Computed values

URu2Si2 (I4/mmm)
functional: r2SCAN
lattice constant a: 4.165 Å
lattice constant c: 9.554 Å
experiment: a = 4.196, c = 9.745 Å (diffraction)

delta3-MoN
functional: vdW-DF3-opt2
lattice constant a: 5.716 Å
lattice constant c: 5.648 Å
experiment: a = 5.725, c = 5.608 Å (hexagonal, superstructure cell with doubled axes)

MoB-type WB
functional: r2SCAN+rVV10
lattice constant a: 3.124 Å
lattice constant c: 16.860 Å
experiment: a = 3.115, c = 16.92 Å (α-MoB type, tetragonal)

CaCl2-type CaBr2 (Pnnm)
functional: OFR2
lattice constant a: 6.467 Å
lattice constant b: 6.848 Å
lattice constant c: 4.273 Å
experiment: a = 6.584, b = 6.871, c = 4.342 Å (diffraction, on the paper's own axes)

RbBO2 (R-3c)
functional: PBEsol
lattice constant a: 13.110 Å
lattice constant c: 7.739 Å
experiment: a = 13.157, c = 7.743 Å (293 K, diffraction)

3R-CuInO2
functional: vdW-DF2
lattice constant a: 3.427 Å
lattice constant c: 17.783 Å
experiment: a = 3.292, c = 17.388 Å (delafossite)

α-WCl6
functional: HSE06+D3
lattice constant a: 6.067 Å
lattice constant c: 16.656 Å
experiment: a = 6.1, c = 16.71 Å (α)

NaAsSe2 (Pbca)
functional: BLYP
lattice constant a: 6.099 Å
lattice constant b: 25.981 Å
lattice constant c: 12.428 Å
experiment: a = 5.83, b = 24.27, c = 11.82 Å (diffraction, on the paper's own axes)

Heusler Rh2CuSn (Fm-3m)
functional: PBE+D3
lattice constant a: 6.142 Å
experiment: a = 6.146 Å (L21 Heusler, powder, 298 K)

monoclinic CrS
functional: SCAN
lattice constant a: 3.852 Å
lattice constant b: 5.879 Å
lattice constant c: 6.050 Å
cell angle β: 101.91 degrees

GdAl2 (Fd-3m)
functional: HSE06+D3
lattice constant a: 7.758 Å
experiment: a = 7.9 Å (Cu2Mg type)

RbFeMo2O8 (P-3m1)
functional: vdW-DF3-opt2
lattice constant a: 5.710 Å
lattice constant c: 7.345 Å
experiment: a = 5.69, c = 7.48 Å